First-principles data

| Crystal | Space group | Case | Functional | Remark | Result | lab value |
|---|---|---|---|---|---|---|
| C$_{6}$H$_{10}$INPbS$_{2}$ | P$\bar{1}$ | - | HSE06+D3 | - | calculated lowest direct bandgap 3.877 eV; harmonic mean of the directional hole effective masses 2.060 m0 | - |
| BaCaAl4Se4Te4 | C222 | - | HSE | - | calculated lowest direct bandgap 3.309 eV | - |
| PbHg$_{2}$S$_{3}$ (lead mercury sulfide) | P3m1 | keeping the PbCd$_{2}$S$_{3}$ lattice | DD-PBE0 | - | calculated lowest direct bandgap 0.936 eV | - |
| ScInTeS$_{5}$ | P1 | - | HSE | - | calculated lowest direct bandgap 2.582 eV; harmonic mean of the directional hole effective masses 1.282 m0 | - |
| MgZn$_{4}$Se$_{4}$Te | Imm2 | - | HSE | - | calculated lowest direct bandgap 2.221 eV | - |
| Ba$_{2}$SeH$_{2}$ | I4/mmm | +1.6% [100] uniaxial strain, lateral dimensions fixed | r²SCAN | - | calculated lowest direct bandgap 2.450 eV | - |
| Cs$_{3}$RbSe$_{2}$ (cesium rubidium selenide) | P$\bar{4}$m2 | keeping the Cs$_{3}$RbS$_{2}$ lattice | DFT-LDA | - | calculated lowest direct bandgap 2.026 eV | - |
| CaSnCl4 | C2/m | - | RS-DDH | - | calculated lowest direct bandgap 4.804 eV | - |
| CdSn$_{3}$O$_{4}$ (cadmium tin oxide) | P4mm | - | HSE06@PBE | - | calculated lowest direct bandgap 1.808 eV | - |
| BaLi$_{4}$Sb$_{2}$ (barium lithium antimonide) | R$\bar{3}$m | +4.5% [0001]/[11$\bar{2}$0] shear strain | HSE | - | calculated lowest direct bandgap 1.659 eV; median photon energy of the optical transitions 3.897 eV | - |
| BaSe (barium selenide) | P6$_{3}$/mmc | - | HSE | - | calculated lowest direct bandgap 2.856 eV; G$_{VRH}$ 20.27 GPa; modulus of elasticity (Hill average) 51.34 GPa; C$_{11}$ 57.91 GPa; C$_{12}$ 26.36 GPa; C$_{13}$ 19.15 GPa | BaSe (NaCl structure, Fm-3m): smallest direct gap 3.66 eV (2 K, at X) |
| C$_{12}$H$_{6}$N$_{2}$O$_{2}$S$_{2}$ | P2$_{1}$/c | 6 GPa | rVV10 | - | calculated lowest direct bandgap 0.768 eV | - |
| BeZn$_{5}$Se$_{2}$Te$_{4}$ | P3m1 | - | PBEsol0 | - | calculated lowest direct bandgap 2.307 eV | - |
| Cs$_{2}$Li$_{2}$NiPdSe$_{4}$ | Pmm2 | - | CAM-B3LYP | - | calculated lowest direct bandgap 4.646 eV | - |
| CaSrSc$_{4}$O$_{8}$ (calcium strontium scandium oxide) | P$\bar{3}$1m | - | r²SCAN | - | calculated lowest direct bandgap 4.051 eV | - |
| SO$_{2}$ | Aea2 | under uniaxial strain of -1% in the [010] direction | evGW0@r2SCAN | - | calculated lowest direct bandgap 8.167 eV | - |
| Zn$_{6}$SSe$_{2}$Te$_{3}$ | Pm | -3% (001) biaxial strain | r2SCAN+rVV10 | - | calculated lowest direct bandgap 1.392 eV | - |
| Au$_{3}$PSe$_{4}$ | Pmn2$_{1}$ | - | SOGGA11-X | - | calculated lowest direct bandgap 2.395 eV | - |
| RbKCdTe (rubidium potassium cadmium telluride) | F$\bar{4}$3m | - | DFT-LDA | - | calculated lowest direct bandgap 1.418 eV | - |
| 1T-SnSe$_{2}$ | P$\bar{3}$m1 | +0.75% (10$\bar{1}$0) biaxial strain | HSE06+D3 | - | calculated lowest direct bandgap 1.905 eV; harmonic mean of the directional hole effective masses 0.425 m0; E$_{strain}$ 0.919 meV atom⁻¹; mean in-plane stress (negative in compression) 0.443 GPa | unstrained SnSe2 (CdI2 type, P-3m1): smallest direct gap 1.97 eV (single crystal, 77 K, allowed direct transitions, optical absorption edge) |
| GaPO$_{4}$ | P6$_{2}$22 | - | GW (G0W0 from HSE06) | - | calculated lowest direct bandgap 8.546 eV | GaPO4 (P3121): band gap 7.1 eV |
| C7H4Br2S | P21/m | - | HSE06+D3(BJ) | - | calculated lowest direct bandgap 2.248 eV | - |
| BeTl$_{2}$GeTe$_{4}$ | Fmm2 | - | r²SCAN | doubtful: the gap is so narrow that the bands may be crossed or inverted | calculated lowest direct bandgap 0.332 eV | - |
| Hf4SnS7Se3 | P3m1 | - | GW (G0W0 from PBEsol) | - | calculated lowest direct bandgap 2.030 eV | - |